DFT results

DFT (PBEsol) run on YNi2B2C (space group I4/mmm), +1.5% biaxial strain in the (110) plane finished: lattice constant a = 3.516 Å, lattice constant c = 10.46 Å, density = 6.160 g/cm³, mean distance to the nearest neighbour = 1.854 Å, shortest distance from Ni to its first shell of neighbours = 2.081 Å, longest distance from Ni to its first shell of neighbours = 2.081 Å [experiment: unstrained YNi2B2C (I4/mmm): a = 3.526 Å (diffraction)]